{"formula": "rock-salt SrSe", "sg": "Fm-3m", "xc": "r2SCAN+rVV10", "static k value": 10.2, "experiment": "static permittivity = 8.5"}
{"formula": "BiCu3S3", "sg": "P212121", "case": "r2SCAN-optimized structure", "xc": "HSE06 with spin-orbit coupling", "theoretical bandgap energy [eV]": 1.29, "experiment": "optical gap = 1.45 eV (approximate value)"}
{"formula": "FeGeH6O6", "sg": "P1", "xc": "r2SCAN", "compression modulus [GPa]": 84, "experiment": "FeGeH6O6 (tetragonal stottite, P42/n): bulk modulus = 78.4 GPa (single crystal, 300 K, high-pressure single-crystal X-ray diffraction)"}
{"formula": "Ni2O4Si", "sg": "Fd-3m", "xc": "B3LYP", "remark": "in its own antiferromagnetic order", "magnetization M [μ_B/atom]": 0.00}
{"formula": "orthorhombic N2SiZn", "case": "r2SCAN-optimized structure", "xc": "evGW0", "theoretical bandgap energy [eV]": 5.47}
{"formula": "Al11NaO17", "sg": "P63/mmc", "xc": "RPBE", "V/N [Å3/atom]": 11.1, "experiment": "volume = 10.53 Å³/atom (diffraction)"}
{"formula": "chalcopyrite AgInS2", "xc": "PBEsol", "heat of formation [eV per atom]": -0.43}
{"formula": "mullite-type BiMn2O5", "xc": "r2SCAN", "V/N [Å3/atom]": 11.6, "experiment": "volume = 11.59 Å³/atom (diffraction)"}